DFT results

Sr2PdIn3 (Cm)
functional: r²SCAN
average volume per atom: 27.7 A^3/atom

GdNiAl2 (Cmcm)
functional: r²SCAN
average volume per atom: 18.0 A^3/atom

BaZnBiAs (I4/mmm)
functional: r²SCAN
average volume per atom: 28.7 A^3/atom

wurtzite-stannite Ag2HgSnSe4
functional: r2SCAN+rVV10
average volume per atom: 27.6 A^3/atom
observed: volume 27.13 Å³/atom (diffraction)

Na2CuAl2 (R-3m)
functional: r²SCAN
average volume per atom: 25.5 A^3/atom

CuTaO3 (C2/m)
functional: r²SCAN
average volume per atom: 13.7 A^3/atom

MnTi4S8 (P-3m1)
functional: r2SCAN+rVV10
average volume per atom: 18.3 A^3/atom

ScAgSn (P-62m)
functional: r²SCAN
average volume per atom: 21.3 A^3/atom
observed: volume 20.94 Å³/atom (293 K, diffraction)

Pd16CdSi15 (Cm)
functional: r²SCAN
average volume per atom: 15.0 A^3/atom

BaEuF5 (C2/c)
functional: r²SCAN
average volume per atom: 15.5 A^3/atom

cubic SrZrO3 (Pm-3m)
functional: r2SCAN+rVV10
average volume per atom: 14.2 A^3/atom
observed: SrZrO3 (Pnma): volume 13.79 Å³/atom (diffraction)

AgCdSb (F-43m)
functional: r2SCAN+rVV10
average volume per atom: 23.7 A^3/atom

Sc4Hf12ON15 (Im-3m), no spin
functional: r²SCAN
average volume per atom: 11.5 A^3/atom

CdBe4Te5 (I-4)
functional: r2SCAN+rVV10
average volume per atom: 24.6 A^3/atom

GdBiBr6 (C2)
functional: r2SCAN+rVV10
average volume per atom: 35.2 A^3/atom

BaIr2O6 (P-31m)
functional: HSE
average volume per atom: 15.1 A^3/atom

β-ZrPt
functional: r²SCAN
average volume per atom: 18.7 A^3/atom
observed: volume 18.13 Å³/atom (diffraction)

La3SnN2 (Pmmn)
functional: HSE
average volume per atom: 25.5 A^3/atom

SrPt5Si2 (Immm)
functional: r²SCAN
average volume per atom: 17.1 A^3/atom

CdSb4Se7 (P-3m1)
functional: r2SCAN+rVV10
average volume per atom: 26.4 A^3/atom

W3Si4 (I4/mmm)
functional: LDA
average volume per atom: 13.4 A^3/atom

K2AgTaS4 (Fddd)
functional: r2SCAN+rVV10
average volume per atom: 27.0 A^3/atom
observed: volume 27.69 Å³/atom (diffraction)

Ti3CSb (Cmcm)
functional: r²SCAN
average volume per atom: 15.3 A^3/atom

Ag2PbHgTe2Se2 (C2)
functional: HSE06+D3
average volume per atom: 29.9 A^3/atom

alpha-Pb3V2O8
functional: r²SCAN
average volume per atom: 15.3 A^3/atom
observed: Pb3V2O8 (R-3m): volume 16.27 Å³/atom (diffraction)

Ca3Zn2P4 (C2/m)
functional: r²SCAN
average volume per atom: 20.3 A^3/atom

Fe14AlSi (P4/mmm)
functional: r²SCAN
average volume per atom: 11.7 A^3/atom

Ba16Zr3Ti12WO48 (R3m)
functional: r2SCANh
average volume per atom: 13.3 A^3/atom

Cu2MgSiTe3S (Cm)
functional: r2SCAN+rVV10
average volume per atom: 24.9 A^3/atom

DyNiSi (Pnma)
functional: r²SCAN
average volume per atom: 16.8 A^3/atom

SmPdGa (Pnma)
functional: r²SCAN
average volume per atom: 20.3 A^3/atom

Co4Al5Si (C2/m)
functional: r²SCAN
average volume per atom: 13.0 A^3/atom